First-principles data

With DFT (PBEsol), we obtain for Ga1 In5 P4 Sb2 [Pmm2, #25] (+1.6% biaxial strain in the (010) plane, other dimensions held) a calculated E$_{gap}$ of 0.0 eV.

With TASK, we obtain for C$_8$H$_{10}$Sb$_2$ [P2$_1$/c, #14] a calculated E$_{gap}$ of 0.2 eV.

Calculations on Cu1 Mn7 O8 [P4/mmm, #123] (on the lattice of Mg7CuO8) with DFT-LDA yield a calculated E$_{gap}$ of 0.0 eV.

Calculations on O3 Pb1 Sn1 [R$\bar{3}$, #148] with WC yield a calculated E$_{gap}$ of 2.8 eV. Measurements on O3 Pb1 Sn1 (Fd-3m) find a band gap of 2.8 eV (powder, UV-vis diffuse reflectance).